{"compound": "BaZn2Si2O7", "space_group": "Cmcm", "method": "GGA-PBEsol", "onset of strong absorption (10 per μm) [eV]": 5.137, "reflectance at 589 nm [%]": 8.347, "refractive index at 589 nm": 1.813, "extinction coefficient at 589 nm": 0.000, "refractive index at 193 nm": 2.081, "extinction coefficient at 193 nm": 0.333}
{"compound": "AgBC4As4", "space_group": "P-43m", "method": "GW (G0W0@HSE06)", "onset of strong absorption (10 per μm) [eV]": 5.006, "reflectance at 589 nm [%]": 10.45, "refractive index at 589 nm": 1.956, "extinction coefficient at 589 nm": 0.000, "refractive index at 193 nm": 1.242, "extinction coefficient at 193 nm": 1.273}
{"compound": "K2RuH6", "space_group": "P-3m1", "method": "HSE12s", "onset of strong absorption (10 per μm) [eV]": 2.527, "reflectance at 589 nm [%]": 19.65, "refractive index at 589 nm": 2.591, "extinction coefficient at 589 nm": 0.044, "refractive index at 193 nm": 2.275, "extinction coefficient at 193 nm": 1.275}
{"compound": "Mg2AsN3", "space_group": "Cmc2_1", "system": "shear strain of +1.12% between the [100] and [001] directions", "method": "r²SCAN", "onset of strong absorption (10 per μm) [eV]": 4.603, "reflectance at 589 nm [%]": 13.89, "refractive index at 589 nm": 2.188, "extinction coefficient at 589 nm": 0.000, "refractive index at 193 nm": 2.595, "extinction coefficient at 193 nm": 0.853}
{"compound": "SbGaCl6", "space_group": "C2", "method": "DD-r2SCANH", "onset of strong absorption (10 per μm) [eV]": 5.118, "reflectance at 589 nm [%]": 10.77, "refractive index at 589 nm": 1.977, "extinction coefficient at 589 nm": 0.000, "refractive index at 193 nm": 1.774, "extinction coefficient at 193 nm": 0.815}
{"compound": "NaBe2Zn2P3", "space_group": "R-3m", "system": "R-3m order with 100% unlike pairs", "method": "r²SCAN", "onset of strong absorption (10 per μm) [eV]": 2.092, "reflectance at 589 nm [%]": 33.03, "refractive index at 589 nm": 3.634, "extinction coefficient at 589 nm": 0.483, "refractive index at 193 nm": 1.416, "extinction coefficient at 193 nm": 2.666}
{"compound": "TiSeS4", "space_group": "P2/m", "system": "-3.6% biaxial strain in the (100) plane, other dimensions held", "method": "r²SCAN", "onset of strong absorption (10 per μm) [eV]": 1.127, "reflectance at 589 nm [%]": 35.64, "refractive index at 589 nm": 2.852, "extinction coefficient at 589 nm": 1.699, "refractive index at 193 nm": 1.018, "extinction coefficient at 193 nm": 2.235}
{"compound": "Ga2YB2N5", "space_group": "R3m", "method": "HSE", "onset of strong absorption (10 per μm) [eV]": 3.405, "reflectance at 589 nm [%]": 18.99, "refractive index at 589 nm": 2.545, "extinction coefficient at 589 nm": 0.000, "refractive index at 193 nm": 2.597, "extinction coefficient at 193 nm": 0.978}
{"compound": "Zr2HfS2Se4", "space_group": "P3m1", "system": "+1.5% equibiaxial strain in (0001), other strain components zero", "method": "HSE", "onset of strong absorption (10 per μm) [eV]": 2.152, "reflectance at 589 nm [%]": 35.63, "refractive index at 589 nm": 3.920, "extinction coefficient at 589 nm": 0.390, "refractive index at 193 nm": 2.309, "extinction coefficient at 193 nm": 1.945}
{"compound": "LiTcO4", "space_group": "Cmcm", "method": "r²SCAN", "onset of strong absorption (10 per μm) [eV]": 3.728, "reflectance at 589 nm [%]": 15.52, "refractive index at 589 nm": 2.300, "extinction coefficient at 589 nm": 0.000, "refractive index at 193 nm": 2.605, "extinction coefficient at 193 nm": 0.954}
{"compound": "CaB2O4", "space_group": "Cccm", "method": "HSE", "onset of strong absorption (10 per μm) [eV]": 9.796, "reflectance at 589 nm [%]": 5.894, "refractive index at 589 nm": 1.641, "extinction coefficient at 589 nm": 0.000, "refractive index at 193 nm": 1.764, "extinction coefficient at 193 nm": 0.000}
{"compound": "AgCd2InS4", "space_group": "Cm", "method": "N12", "onset of strong absorption (10 per μm) [eV]": 2.949, "reflectance at 589 nm [%]": 19.99, "refractive index at 589 nm": 2.588, "extinction coefficient at 589 nm": 0.254, "refractive index at 193 nm": 2.171, "extinction coefficient at 193 nm": 1.489}
{"compound": "AlAsSiS", "space_group": "P3m1", "system": "ε_biax = -0.5% in the (0001) plane", "method": "LAK", "onset of strong absorption (10 per μm) [eV]": 3.228, "reflectance at 589 nm [%]": 23.51, "refractive index at 589 nm": 2.883, "extinction coefficient at 589 nm": 0.000, "refractive index at 193 nm": 2.398, "extinction coefficient at 193 nm": 1.855}
{"compound": "ZnInAsSe", "space_group": "R3m", "system": "ε_biax = +3% in the (0001) plane", "method": "r²SCAN", "onset of strong absorption (10 per μm) [eV]": 2.038, "reflectance at 589 nm [%]": 29.75, "refractive index at 589 nm": 3.319, "extinction coefficient at 589 nm": 0.493, "refractive index at 193 nm": 1.769, "extinction coefficient at 193 nm": 2.095}
{"compound": "Mg2Sn2STe3", "space_group": "P4mm", "method": "r²SCAN", "onset of strong absorption (10 per μm) [eV]": 1.059, "reflectance at 589 nm [%]": 38.36, "refractive index at 589 nm": 3.560, "refractive index at 193 nm": 1.435, "extinction coefficient at 193 nm": 2.101}
{"compound": "Sc6TeO12", "space_group": "R-3", "system": "at 8 GPa", "method": "GW (G0W0@PBE)", "onset of strong absorption (10 per μm) [eV]": 6.807, "reflectance at 589 nm [%]": 10.87, "refractive index at 589 nm": 1.984, "extinction coefficient at 589 nm": 0.000, "refractive index at 193 nm": 2.474, "extinction coefficient at 193 nm": 0.100}
{"compound": "CdI3", "space_group": "C2", "system": "+0.8% biaxial strain in the (100) plane", "method": "r²SCAN", "onset of strong absorption (10 per μm) [eV]": 2.522, "reflectance at 589 nm [%]": 20.16, "refractive index at 589 nm": 2.630, "extinction coefficient at 589 nm": 0.003, "refractive index at 193 nm": 2.068, "extinction coefficient at 193 nm": 0.858}
{"compound": "CuC2N3", "space_group": "Cmcm", "method": "r2SCAN+D3(BJ)", "onset of strong absorption (10 per μm) [eV]": 2.788, "reflectance at 589 nm [%]": 17.55, "refractive index at 589 nm": 2.442, "extinction coefficient at 589 nm": 0.000, "refractive index at 193 nm": 1.605, "extinction coefficient at 193 nm": 1.152}
{"compound": "ZrPtS3Se", "space_group": "Pm", "method": "evGW0@r2SCAN", "onset of strong absorption (10 per μm) [eV]": 2.228, "reflectance at 589 nm [%]": 35.35, "refractive index at 589 nm": 3.905, "extinction coefficient at 589 nm": 0.319, "refractive index at 193 nm": 2.364, "extinction coefficient at 193 nm": 2.030}
{"compound": "InGaAl4Sb4P2", "space_group": "Cm", "method": "B3PW91", "onset of strong absorption (10 per μm) [eV]": 3.017, "reflectance at 589 nm [%]": 29.13, "refractive index at 589 nm": 3.340, "extinction coefficient at 589 nm": 0.127, "refractive index at 193 nm": 1.398, "extinction coefficient at 193 nm": 2.968}
{"compound": "MoTe2", "space_group": "P-6m2", "system": "at 2 gigapascals", "method": "GW (G0W0@PBEsol)", "onset of strong absorption (10 per μm) [eV]": 1.593, "reflectance at 589 nm [%]": 46.66, "extinction coefficient at 589 nm": 1.780, "refractive index at 193 nm": 1.255, "extinction coefficient at 193 nm": 1.891, "lab value": "MoTe2 (2H, P63/mmc): refractive index 4.9 (single crystal, in the basal plane, 77 K, long-wavelength limit, n-type)"}
{"compound": "SnPtSe4", "space_group": "C2/m", "method": "r2SCAN+rVV10", "onset of strong absorption (10 per μm) [eV]": 1.450, "reflectance at 589 nm [%]": 42.45, "refractive index at 589 nm": 3.960, "extinction coefficient at 589 nm": 1.710, "refractive index at 193 nm": 1.881, "extinction coefficient at 193 nm": 2.147}
{"compound": "stannite-type Cu2ZnGeS4", "system": "uniaxially strained by +3% along [001], zero transverse strain", "method": "r²SCAN", "onset of strong absorption (10 per μm) [eV]": 1.801, "reflectance at 589 nm [%]": 26.55, "refractive index at 589 nm": 2.959, "extinction coefficient at 589 nm": 0.665, "refractive index at 193 nm": 2.543, "extinction coefficient at 193 nm": 1.526, "lab value": "unstrained Cu2ZnGeS4 (I-4): refractive index 2.65 (at 886 nm, variable-angle spectroscopic ellipsometry)"}
{"compound": "MgZnIn4O8", "space_group": "Amm2", "method": "r²SCAN", "onset of strong absorption (10 per μm) [eV]": 3.377, "reflectance at 589 nm [%]": 14.59, "refractive index at 589 nm": 2.234, "extinction coefficient at 589 nm": 0.060, "refractive index at 193 nm": 2.275, "extinction coefficient at 193 nm": 0.775}